PdS2 (Pbca): theory against experiment

Band gap. Calculations give 0.00 eV with r2SCAN, 0.00 eV with LAK, 1.78 eV with HSE06, 0.00 eV with PBEsol, 0.00 eV with optB86b-vdW, 0.00 eV with SCAN, 0.00 eV with vdW-DF-cx, 0.00 eV with PBE+D3(BJ), 0.00 eV with WC, 0.00 eV with r2SCAN+rVV10, 0.00 eV with LDA (VWN) and 0.00 eV with PBE. Measurements give 0.7 eV and 0.8 eV (powder, upper end of quoted experimental range 0.7-0.8 eV).

Volume. Calculations give 18.68 Å³/atom with PBEsol, 18.61 Å³/atom with PET-OMAD-S (machine-learned potential), 18.22 Å³/atom with PBE+D3(BJ), 17.58 Å³/atom with LDA, 22.09 Å³/atom with HSE06 and 17.74 Å³/atom with WC. Experiment gives 18.99 Å³/atom (diffraction).

Density. Calculations give 5.181 g/cm³ with PBE+D3(BJ), 5.054 g/cm³ with PBEsol, 5.371 g/cm³ with LDA and 4.27 g/cm³ with HSE06. Experiment gives 4.71 g/cm³ (orthorhombic), 4.75 g/cm³ and 4.91 g/cm³.

Formation energy. Calculations give -0.402 eV/atom with HSE06, -0.334 eV/atom with PBEsol, -0.377 eV/atom with WC, -0.371 eV/atom with PBE+D3(BJ), -0.436 eV/atom with LDA and -0.337 eV/atom with PET-OMAD-S (machine-learned potential). Measurements give -19.4 kcal/mol, or -0.28 eV/atom (formation enthalpy, 298 K), -81.2 kJ/mol, or -0.281 eV/atom (formation enthalpy, 298 K), -78.211 kJ/mol, or -0.2702 eV/atom (formation enthalpy, 298 K) and -18.7 kcal/mol, or -0.27 eV/atom (formation enthalpy, 298 K).